Task: estimate the r2SCAN result for CoGa4Al [I4/mcm].
Answer: atomic volume 15.3 A^3/atom

Task: estimate the r2SCAN result for ZnBeO2 [Pna21].
Answer: compression modulus 183 GPa

Q: What does r2SCAN give for MgCu2GeSe4 [I-42m]?
A: The κ_lat along the a axis at 300 K from the phonon Boltzmann equation in r2SCAN is 5.08 W/mK, the lattice thermal cond. κ_latt ∥ b (T = 300 K, r2SCAN, Boltzmann eq.) is 5.08 W/mK, the phonon thermal conductivity along the c axis at 300 K from r2SCAN Boltzmann transport calculations is 4.36 W/mK, the mean free path above which phonons carry half of the heat at 300 K (Boltzmann transport, r²SCAN) is 123.9 nm, the isotopically pure average lattice thermal conductivity at 300 K (r2SCAN, BTE) is 4.90 W/mK and the four-phonon (4ph) share of scattering among the phonons responsible for heat transport at 300 K from the Peierls–Boltzmann equation in r2SCAN is 16.1 %.

Q: What does HSE06 give for HgTeO4 [C2/c]?
A: The net spin moment is 0.00 μ_B/atom.

Task: estimate the DD-r²SCANH with spin-orbit coupling result for NaYSe2 [R-3m].
Answer: computed energy band gap 3.18 eV

Q: What does r2SCAN give for Co4MnNb [F-43m]?
A: The compression modulus is 187 GPa.

Task: estimate the r2SCAN result for Mg2Ge3O8 [P4332].
Answer: heat of formation -2.18 eV per atom

Q: What does r2SCAN give for Sn2CdBeP4 [I-4]?
A: The electronic contribution to the dielectric constant from r2SCAN is 10.34.

Task: estimate the HSE06+D3 result for KRbTe [P4/nmm].
Answer: atomic volume 40.6 A^3/atom

Task: estimate the r2SCAN result for the Pd4Pr2P3 (112) surface [I-4m2].
Answer: surface energy 1.24 J m⁻²

Q: What does HSE06 give for Y4CuTe3 [Cmmm]?
A: The atomic volume is 27.9 A^3/atom.

Experiment gives FeB (Pnma) a volume of 8.23 Å³/atom (300 K, diffraction).
Q: What does r2SCAN give for FeB (iron monoboride) [Cmcm]?
A: The atomic volume is 8.1 A^3/atom.

Task: estimate the r2SCAN result for Fe15Cr2Sm2 [R-3m] (remark: 4f moments left out).
Answer: maximum local magnetic moment 2.83 μ_B, Js 1.59 T and Fermi-level spin polarization magnitude 35 %

Q: What does Boltzmann equation in r²SCAN+rVV10 give for Tl3AsO4 (thallium(I) arsenate) [P63]?
A: The proportion of κL due to wave-like phonon tunnelling at 300 K (Boltzmann equation, r2SCAN) is 20.19 %, the ratio of maximum to minimum directional lattice thermal conductivity at 300 K from the Boltzmann transport equation with the r2SCAN functional is 2.15, the minimum over directions of the lattice thermal conductivity κl at 300 K from r2SCAN Boltzmann transport is 0.61 W/mK, the mean relative phonon linewidth at 300 K (BTE, r2SCAN) is 4.12 % and the average κ_lat (r2SCAN+vdW, 300 K) is 0.84 W/mK.

Q: What does r2SCAN give for the (101) surface of Nb4NiGe [I422] (no spin)?
A: The surface energy is 2.49 J m⁻².

Task: estimate the r²SCAN with the coupling to phonons result for ZnNi6MgN2 [Fm-3m].
Answer: Sommerfeld constant from r2SCAN with any spin-orbit coupling correction included 23.09 mJ/(mol K²)